compound & symmetry & system & theory & remark & result & measured \\
\hline
CsGeBr$_3$ & Pnma & - & DFT (PBEsol) & without LO-TO splitting & highest phonon wavenumber at q = 0 (without LO–TO splitting) 197 1/cm & CsGeBr3 (R3m): highest zone-centre phonon = 160 cm⁻¹ (powder, unpolarised Raman) \\
K2NaSb & F-43m & - & DFT-LDA & - & volume 30.1 A^3/atom & - \\
ordered Ba$_{0.5}$Sr$_{0.5}$PtAs & P-3m1 & - & DFT (PBEsol) & - & formation energy -0.99 eV per atom & - \\
Au$_4$ZnGe$_2$ & P4/mmm & lattice fixed to that of Rh$_4$ZnGe$_2$ & hybrid DFT (HSE06) & - & calculated E$_g$ 0.00 eV & - \\